Q: What does PBEsol+DMFT give for Ti2AgAl3 (space group P63/mmc)?
A: The theoretical band gap is 0.00 eV.

Q: What does r2SCAN+SOC give for tetragonal NaAu$_{3}$ZrTe$_{4}$ (space group P$\bar{4}$2m)?
A: The theoretical band gap is 0.88 eV.

Q: What does AM05 give for orthorhombic Pb$_{2}$Cd$_{2}$S$_{3}$Te (space group Amm2)?
A: The theoretical band gap is 0.92 eV.

Q: What does mBEEF give for MoNbS4 (space group Pmmn)?
A: The theoretical band gap is 0.00 eV.

Task: estimate the HSE03 result for orthorhombic MgCdPt$_{4}$Ga$_{2}$ (space group Cmmm).
Answer: theoretical band gap 0.00 eV

Measurements on unstrained NaF (Fm-3m) find a band gap of 11.5 eV (approximate).
Q: What does HSE06@PBE give for rock-salt NaF (space group Fm-3m) (+0.8% biaxial strain in the (001) plane)?
A: The theoretical band gap is 8.43 eV.

Task: estimate the evGW0@r2SCAN result for rhombohedral Na$_{4}$CdAs$_{2}$ (space group R$\bar{3}$m).
Answer: theoretical band gap 1.39 eV

Q: What does HSE06 give for PbGe3Te4 (space group R-3m)?
A: The theoretical band gap is 0.74 eV.

Task: estimate the PBEsol result for trigonal Hf$_{10}$Ga$_{6}$N (space group P$\bar{3}$1m) ([11$\bar{2}$0], [1$\bar{1}$00] shear strain component = +2.25%).
Answer: theoretical band gap 0.00 eV

Task: estimate the evGW@r2SCAN result for monoclinic PtSi$_{2}$O$_{4}$ (space group P2$_{1}$/c).
Answer: theoretical band gap 3.01 eV

Experiment gives Co2Si (Pnma) a band gap of 0 eV (metallic, no gap).
Task: estimate the HSEsol result for Co2Si (space group Fm-3m).
Answer: theoretical band gap 0.00 eV

Task: estimate the SOGGA11 result for MgScSi6 (space group P4/mmm).
Answer: theoretical band gap 0.00 eV

Task: estimate the GW (G0W0 from HSE06) result for AgCdPS4 (space group I-4) (on the lattice of NaCdPS4).
Answer: theoretical band gap 3.24 eV

Q: What does PBEsol give for AgLuTe2 (space group R-3m)?
A: The theoretical band gap is 0.50 eV.

Task: estimate the HSE06 result for La3Ru2Zn4 (space group C2/m).
Answer: theoretical band gap 0.00 eV

Task: estimate the r2SCAN result for monoclinic Co$_{2}$Pt$_{2}$NiAl (space group C2/m) (+1.5% [001] uniaxial strain).
Answer: theoretical band gap 0.00 eV

Task: estimate the HISS result for triclinic Ba$_{2}$MnNiAs$_{2}$N (space group P1) (parallel spins).
Answer: theoretical band gap 0.00 eV

Task: estimate the PBEsol+DMFT result for trigonal PtSn$_{2}$V$_{2}$S$_{10}$ (space group P$\bar{3}$m1).
Answer: theoretical band gap 0.00 eV

In the lab, TaSe2 (P63/mmc) shows a band gap of 0 eV (a metal, no gap).
Q: What does HSEsol+SOC give for orthorhombic tantalum(IV) selenide (TaSe$_{2}$) (space group Fmm2)?
A: The theoretical band gap is 0.00 eV.

Task: estimate the HSEsol result for rhombohedral Sr$_{2}$Cu$_{2}$Al (space group R$\bar{3}$m) ((0001) biaxial strain, ε = -2.4%).
Answer: theoretical band gap 0.00 eV

Q: What does evGW0@r2SCAN give for tetragonal Al$_{4}$PAsSb$_{2}$ (space group I$\bar{4}$2m)?
A: The theoretical band gap is 1.72 eV.

Q: What does PBEsol+DMFT give for HfMn2Cu3 (space group P4/mmm) (on the lattice of HfMn2Zn3)?
A: The theoretical band gap is 0.00 eV.

Task: estimate the vdW-DF-cx result for NbMoSeTe3 (space group P-6m2).
Answer: theoretical band gap 0.00 eV

Q: What does TM give for BaPbPCl (space group R3m)?
A: The theoretical band gap is 1.45 eV.

Experimentally, AgAlTe2 (I-42d) has a band gap of 2.27 eV.
Task: estimate the DD-RSH-CAM result for AgAlTe2 (space group Pna21).
Answer: theoretical band gap 2.43 eV

Task: estimate the HSE06 result for Si8Ge3C3Sn2 (space group Pm).
Answer: theoretical band gap 0.00 eV

Q: What does HSEsol give for Zr2RuGe2 (space group P4/mbm) (+0.5% uniaxial strain along [110])?
A: The theoretical band gap is 0.00 eV.

Q: What does HSE06 give for tetragonal Ca$_{2}$MgSi$_{2}$Se$_{7}$ (space group P$\bar{4}$2$_{1}$m)?
A: The theoretical band gap is 3.25 eV.

Q: What does LDA give for cubic RbVN$_{2}$ (space group Fd$\bar{3}$m)?
A: The theoretical band gap is 0.52 eV.

As measured, unstrained TlFeSe2 (C2/m) has a band gap of 0.68 eV (electrical conductivity vs temperature).
Task: estimate the optB86b-vdW result for monoclinic TlFeSe$_{2}$ (space group C2/m) (-2% [010] uniaxial strain) (remark: not the ground state; doubtful).
Answer: theoretical band gap 0.00 eV

As measured, AgCNS (C2/c) has a band gap of 3.4 eV (powder, nanostructure, diffuse reflectance).
Task: estimate the evGW0@r2SCAN result for monoclinic AgCNS ([100], [010] shear strain component = +6.75%).
Answer: theoretical band gap 3.91 eV

Task: estimate the r2SCAN result for orthorhombic TiNbGe$_{2}$Si$_{2}$ (space group F222).
Answer: theoretical band gap 0.00 eV